Computed values

compound	symmetry	system	theory	remark	energy of formation [eV per atom]	expt.
monoclinic InB₄Sb₅	Cm	-	DFT (LDA)	-	0.4	-
cubic TlPbBr₃	Pm3̄m	-	MACE-MPA-0 (machine-learned potential)	-	-1.0	-
tetragonal Cd₂Sn₂SeTe₃	P4/mmm	-	DFT (PBE)	-	-0.3	-
orthorhombic PdSn₄	Ccce	-	PET-OMat-S (machine-learned potential)	-	-0.2	formation enthalpy = -135 kJ/mol
monoclinic SbNbCl₈	C2/m	-	DFT (LDA)	doubtful: it includes the strain energy of another functional's geometry	-1.1	-
rhombohedral InAlN₂	R3̄m	-	PET-OMAD-S (machine-learned potential)	-	-0.5	-
monoclinic Ca₂HfSnO₆	C2/m	-	DFT (LDA)	-	-3.1	-
Janus SnSSe	P3m1	-	rVV10	-	-0.4	-
hexagonal InAlSn₄P₂	P6̄m2	-	SevenNet-0 (machine-learned potential)	-	0.1	-
cubic NaBi₂	Fd3̄m	-	DFT (r2SCAN)	-	-0.1	-
Hf2ZrSiO8	P2	-	DFT (r2SCAN)	-	-3.5	-
trigonal Sn₃N₄	P31c	-	DFT (PBE)	doubtful: it includes the strain energy of another functional's geometry	0.3	-
monoclinic ScGa₂AlO₆	Cm	-	DFT (PBEsol)	-	-2.6	-
cubic PdRh₂O₄	Fd3̄m	-	DFT (PBEsol)	doubtful	-0.5	-
D022 HfAl3	I4/mmm	-	DFT (PBE)	-	-0.4	-
tetragonal SrPd₂PAs	P4mm	-	SevenNet-l3i5 (machine-learned potential)	-	-0.8	-
TlGaSSe	P3m1	-	PBE+D4	doubtful: it includes the strain energy of another functional's geometry	-0.4	-
HfTaNb2N4	P4/mmm	-	WC	doubtful: it includes the strain energy of another functional's geometry	-1.3	-
T′-Nd₂CuO₄	I4/mmm	-	DFT (PBE)	-	-2.6	-
monoclinic CuZnO₂	Cm	-	MACE-MPA-0 (machine-learned potential)	-	-1.0	-
TiTa	P-6m2	-	DFT (r2SCAN)	doubtful: it includes the strain energy of another functional's geometry	0.2	-
trigonal KAu₃NI	P3m1	-	PET-OMAD-S (machine-learned potential)	-	0.1	-
RbKGeF6	P3m1	-	DFT (PBE)	-	-2.8	-
MoCu	R-3m	-	PW91	-	0.3	-
tetragonal HfZrO₄	I4₁/a	-	DFT (PBEsol)	-	-3.6	-
monoclinic TiMo₅N₆	C2/m	-	DFT (PBE)	-	-0.7	-
CoCO3	R-3c	spins ferromagnetic	WC	doubtful: it includes the strain energy of another functional's geometry	-1.1	CoCO3 (R-3c): formation enthalpy = -713 kJ/mol (298 K)
monoclinic AlB₃P₄	C2/m	-	DFT (LDA)	doubtful: it includes the strain energy of another functional's geometry	0.1	-
ScInAl2O6	R32	R32 order with 100% unlike pairs	DFT (PBEsol)	-	-2.8	-
WReS₄	-	2D sheet	DFT (LDA)	doubtful: it includes the strain energy of another functional's geometry	-0.7	-
InGaAl2N4	Cm	-	LAK	-	-0.9	-
rhombohedral Li₄AgInSn₂	R3̄m	-	DFT (PBEsol)	-	-0.3	-